Experimentally, MnSe (Fm-3m) has a volume of 20.66 Å³/atom (diffraction). According to r²SCAN+rVV10, α-MnSe in Fm-3m has a volume of 20 Å3/atom.